DFT results

compound  space group  system  experiment  method  remark  calculated direct band gap [eV]
HfPtS2Se2  P3m1  +2% uniaxial strain along [1-100]  -  PBE0@PBE  -  2.695
ZrTiS3Se  P3m1  -  -  HSE06 hybrid DFT  -  0.957
tetragonal Ga$_3$P$_2$As  I-4m2, #119  -  -  HSE06 hybrid DFT  -  1.996
β-CuBr  P63mc  -  CuBr (zinc blende, F-43m): band gap 2.91 eV (300 K)  HSEsol  -  2.041
trigonal SnSi$_5$C$_6$  P3m1, #156  -  -  r2SCAN meta-GGA  -  2.792
CsNiCl3-type CsCdBr$_3$  -  +1% uniaxial strain along [11-20]  unstrained CsCdBr3 (P63/mmc): optical gap 4.1 eV (experimental value quoted from earlier work)  PW91  -  2.910
trigonal Ga$_2$AlN$_3$  P3m1, #156  -0.5% biaxial strain in the (0001) plane  Ga2AlN3 (alloy, P63mc): band gap 4.09 eV (film, photoluminescence peak)  DFT (PBEsol)  -  2.359
cubic RbMgF$_3$  -  -  -  r2SCAN meta-GGA  -  8.477
rhombohedral AsSb$_3$Se$_2$Te$_4$  R3m, #160  -  -  DFT-LDA  doubtful: the gap is so narrow that the bands may be crossed or inverted  0.087
monoclinic Ge$_4$SSe$_2$Te  Pm, #6  -  -  PBE0@PBE  -  1.771
orthorhombic Pb$_3$HfTi$_2$O$_9$  Cmmm, #65  -  -  DFT (PBEsol)  -  2.083
tetragonal GaNbO$_4$  P-4m2, #115  -  -  B3LYP  -  3.949
α-Si$_3$N$_4$  -  -3% uniaxial strain along [1-100], other dimensions held  unstrained Si3N4 (P31c): optical gap 5.6 eV (powder, diffuse reflectance edge)  DFT (PBEsol)  -  4.751
Sc$_2$SeTe$_2$  -  2D form, -1.2% uniaxial strain in its plane, at right angles to a shortest lattice vector  -  GLLB-SC  -  1.861
orthorhombic Ta$_3$N$_5$  Imm2, #44  -1.5% biaxial strain in the (001) plane  -  DFT-LDA  -  1.337
cubic Al$_3$GaP$_4$  P-43m, #215  -1.6% biaxial strain in the (111) plane  -  GW (G₀W₀@PBEsol)  -  2.058